Simulation summary

hafnia (HfO2) (Pca21) by DFT-PBEsol => Debye temperature Θ_D from the average sound velocity 498.7 K; vs lab value: HfO2 (P21/c): Debye temperature = 484 K (polycrystal, from elastic constants, from sonic-resonance elastic moduli)